Computed values

ordered Cd0.5Zn0.5S (space group R3m) by HSE06@PBE -> computed minimum direct band gap 2.306 eV
(11-20)-oriented ordered In0.5Al0.5P surface (space group R3m), thickness t = 9.9 Å by revPBE+D3(BJ) -> computed minimum direct band gap 1.415 eV; vs experiment: In0.5Al0.5P (alloy, F-43m): smallest direct gap = 2.69 eV (film, 5 K)